- Pt2B (P63/mmc): rVV10 unit-cell edge length a 2.973 angstrom, cell parameter along the c axis 10.495 angstrom
- sodium hydride (Fm-3m): DFT-PBEsol unit-cell edge length a 4.795 angstrom [expt.: a = 4.88 Å (rock salt, X-ray diffraction)]
- antifluorite beryllium carbide: rVV10 unit-cell edge length a 4.333 angstrom [expt.: a = 4.34 Å (CaF2 type)]
- tantalum trichloride (C2/m): r²SCAN+D3 unit-cell edge length a 6.153 angstrom, lattice parameter b 9.830 angstrom, cell parameter along the c axis 6.385 angstrom, β 106.51 deg
- Al5Co2 (P63/mmc): r²SCAN+rVV10 unit-cell edge length a 7.600 angstrom, cell parameter along the c axis 7.508 angstrom [expt.: a = 7.671, c = 7.62 Å (hexagonal)]
- MnP-type platinum monogermanide: BLYP unit-cell edge length a 5.996 angstrom, lattice parameter b 3.828 angstrom, cell parameter along the c axis 6.346 angstrom [expt.: a = 5.719, b = 3.697, c = 6.084 Å (diffraction, on the paper's own axes)]
- AlB2-type titanium diboride: BEEF-vdW unit-cell edge length a 3.030 angstrom, cell parameter along the c axis 3.223 angstrom [expt.: a = 3.032, c = 3.222 Å (hexagonal)]
- RhSi (P21/c): DFT-PBEsol unit-cell edge length a 4.571 angstrom, lattice parameter b 4.570 angstrom, cell parameter along the c axis 5.532 angstrom, β 116.09 deg [expt.: a = 4.589, b = 4.573, c = 5.524 Å (powder, on the paper's own axes)]
- potassium borohydride (P42/nmc): DFT-PBE unit-cell edge length a 4.751 angstrom, cell parameter along the c axis 6.669 angstrom [expt.: a = 4.7, c = 6.598 Å (10 K, X-ray powder diffraction)]
- Heusler AlHfPd2: SCAN unit-cell edge length a 6.341 angstrom [expt.: a = 6.373 Å (polycrystal, powder X-ray diffraction)]
- antifluorite sodium oxide: optB86b-vdW unit-cell edge length a 5.541 angstrom [expt.: a = 5.56 Å (cF12)]
- Bi2Fe4O9 (Pbam): r²SCAN+rVV10 unit-cell edge length a 7.943 angstrom, lattice parameter b 8.415 angstrom, cell parameter along the c axis 5.985 angstrom [expt.: a = 7.94, b = 8.44, c = 6.01 Å (diffraction, on the paper's own axes)]